We ran DFT-r2SCAN on Zr3SbN (Cmcm) and found that its resistivity times mean free path along worst axis is 42.8 ×10⁻¹⁶ Ω m². When LiC12 (P6/mmm) is calculated with r2SCAN+rVV10, the mean Bader basin volume (Li) is 3.2 Å³ and the mean Bader basin volume (C) is 8.9 Å³. We ran r2SCAN+rVV10 on bismuth tellurochloride (BiTeCl) (P3m1) and found that its energy above hull is 0.0 meV/atom, its cohesive energy is 2.84 eV/atom, its density is 6.24 g/cm³ and its formation energy with spin-orbit coupling is -0.641 eV/atom. Experimentally, BiTeCl (P63mc) has a formation enthalpy of -165 kJ/mol (give or take 0.023, at 298 K, from vapour pressures). We ran r2SCAN+rVV10 shifted to the HSE06 gap on KCaNdCl₆ (P3̄1c) (remark: 4f levels left out) and found that its onset of direct absorption at 1 per μm is 6.52 eV, its calculated onset above band gap is 0.10 eV, its onset of direct absorption at 10 per μm is 6.63 eV, its direct absorption at 589 nm is 0.00 per μm and its efficiency of an ideal solar cell 0.5 μm thick by direct absorption is 0.0 %. We ran r2SCAN+rVV10 on C₂H₄N₃O₄PZn (Pca2₁) and found that its bulk modulus is 35 GPa. When C20H39N5O7 (P1) is calculated with r2SCAN+rVV10, the nearest neighbours (H–O) is 0.98 Å, the nearest neighbours (H–N) is 1.04 Å, the nearest neighbours (C–H) is 1.08 Å, the nearest neighbours (C–O) is 1.23 Å and the nearest neighbours (C–N) is 1.35 Å. We ran DFT-HSE06 on RbPbIBr2 (P4/mbm) and found that its calculated band gap is 2.1 eV. We ran r2SCAN+U on Li₄CrNbW₂O₁₂ (P1) and found that its distance to the next valence band of its spin is 0.04 eV. We ran DFT-r2SCAN on Ho₂Ni₂In (Cmmm) and found that its quadrupole coupling size (In) is 242 MHz and its highest NQR line (In) is 40.1 MHz. When CaCoAgGe (P4/nmm) is calculated with DFT-r2SCAN, the wavelength (dip in reflectance) is 440 nm and the reflectance (dip in reflectance) is 40 %. We ran DFT-HSE06 on SnH2I2 (C2/m) and found that its calculated band gap is 2.1 eV. We ran r2SCAN+rVV10 on CaY5Bi6 (C2/m) and found that its states at the Fermi level is 0.20 per eV per atom. When C₁₂H₁₅NO₂ (P2₁) is calculated with r2SCAN+rVV10 shifted to the HSE06 gap, the refractive index at long wavelengths is 1.71, the electronic permittivity is 2.94, the refractive index at 589 nm is 1.74, the birefringence at long wavelengths is 0.215, the birefringence at 589 nm is 0.240 and the Abbe number is 33. When hydrogen sulfide (H₂S) (Pbcm) is calculated with r2SCAN+rVV10, the mean Bader charge (H) is 0.05 e and the mean Bader charge (S) is -0.10 e. When Pt2RhO6 (C2/m) is calculated with r2SCAN+rVV10, the hole density of states mass is 2.4 m_e, the effective density of valence states at 300 K is 9.3e+19 per cm³ and the distance to the next valence band of its spin is 0.05 eV. When HfNbBi (C2/m) is calculated with DFT-r2SCAN, the nearest neighbours (Nb–Nb) is 2.89 Å, the nearest neighbours (Nb–Bi) is 2.93 Å and the nearest neighbours (Hf–Nb) is 2.95 Å.